Calculated properties

Crystal & Symmetry & System & Method & Result & experiment \\
\hline
cubic ordered Si₀.₃₇₅Ge₀.₆₂₅ & P-43m & ε_biax = -0.5% in the (001) plane & GGA-PBE & lowest Γ-point phonon frequency excluding acoustic modes (imaginary reported as negative) 85.19 cm-1 & - \\
NbMoCo6 & P-6m2 & - & SevenNet-0 (machine-learned potential) & lowest Γ-point phonon frequency excluding acoustic modes (imaginary reported as negative) 84.32 cm-1 & - \\
rhombohedral MgBi₂TiS₆ & R3 & - & PET-OMat-S (machine-learned potential) & lowest Γ-point phonon frequency excluding acoustic modes (imaginary reported as negative) 56.20 cm-1 & - \\
AlBSb₂ & - & sheet & r²SCAN & lowest Γ-point phonon frequency excluding acoustic modes (imaginary reported as negative) -105.0 cm-1 & - \\
Y2InN3 & P-3m1 & - & MACE-MPA-0 (machine-learned potential) & lowest Γ-point phonon frequency excluding acoustic modes (imaginary reported as negative) 76.72 cm-1 & - \\
trigonal InGa₂P₂Sb & P3m1 & - & PET-MAD-S 1.6 (machine-learned potential) & lowest Γ-point phonon frequency excluding acoustic modes (imaginary reported as negative) 39.99 cm-1 & - \\
tetragonal KLaSn₂O₆ & I-42m & - & SevenNet-0 (machine-learned potential) & lowest Γ-point phonon frequency excluding acoustic modes (imaginary reported as negative) -110.0 cm-1 & - \\
FePd4 & R-3m & - & MACE-MPA-0 (machine-learned potential) & lowest Γ-point phonon frequency excluding acoustic modes (imaginary reported as negative) 56.76 cm-1 & - \\
Na3PSe4 & I-43m & on the lattice of Na3SbSe4 & PET-OMat-S (machine-learned potential) & lowest Γ-point phonon frequency excluding acoustic modes (imaginary reported as negative) 48.90 cm-1 & - \\
2H-CuAlO₂ & P6₃/mmc & - & GGA-PBE & lowest Γ-point phonon frequency excluding acoustic modes (imaginary reported as negative) 72.17 cm-1; average high-frequency dielectric constant 5.511; long-wavelength index of refraction (isotropic average) 2.348; ne − no -0.308 & CuAlO2 (R-3m): electronic permittivity 3.6 (single crystal, along c, refractive index from interference fringes) \\
ordered Cd₀.₅Zn₀.₅Cl₂ & - & sheet, ε_biax = +1% in plane & GGA-PBE & lowest Γ-point phonon frequency excluding acoustic modes (imaginary reported as negative) 53.88 cm-1 & - \\
tetragonal NbRuCoAl & P4mm & +1% [001] uniaxial strain & GGA-PBEsol & lowest Γ-point phonon frequency excluding acoustic modes (imaginary reported as negative) 161.6 cm-1 & - \\
Ruddlesden-Popper Sr₂TiO₄ & - & ε_biax = -0.75% in the (100) plane & PET-MAD-S 1.6+D3(BJ) (machine-learned potential) & lowest Γ-point phonon frequency excluding acoustic modes (imaginary reported as negative) 125.6 cm-1 & - \\
BaCaHf2O6 & P4/mmm & - & GGA-PBEsol & lowest Γ-point phonon frequency excluding acoustic modes (imaginary reported as negative) -131.7 cm-1 & - \\
tetragonal KHF₂ & I4/mcm & ε_biax = -2.4% in the (110) plane & LDA & lowest Γ-point phonon frequency excluding acoustic modes (imaginary reported as negative) 99.27 cm-1; average high-frequency dielectric constant 2.053; long-wavelength index of refraction (isotropic average) 1.433 & unstrained KHF2 (I4/mcm): refractive index 1.342 (single crystal, at 589 nm, along c) \\
cubic La₂FeHfS₆ & Fm-3m & - & GGA-PBEsol & lowest Γ-point phonon frequency excluding acoustic modes (imaginary reported as negative) -171.7 cm-1 & - \\